First-principles data

In experiments on AuSb2 (Fm-3m), the volume is 24.57 Å³/atom (diffraction).
Task: estimate the GGA-PBE result for AuSb2 (gold diantimonide) [Fm-3m].
Answer: atomic volume 27.1 Å³ per atom

Measurements on NbSiAs (P4/nmm) find a volume of 16.04 Å³/atom (diffraction).
Q: What does r2SCAN meta-GGA give for NbSiAs [P4/nmm]?
A: The atomic volume is 16.2 Å³ per atom.

Q: What does rigid-ion Morse (force field) give for Sn3SrBa2O9 [Cmmm]?
A: The atomic volume is 13.8 Å³ per atom.

Task: estimate the GGA-PBE result for W5ZrN6 [P-31m] (+0.5% uniaxial deformation along [1-100]).
Answer: atomic volume 10.5 Å³ per atom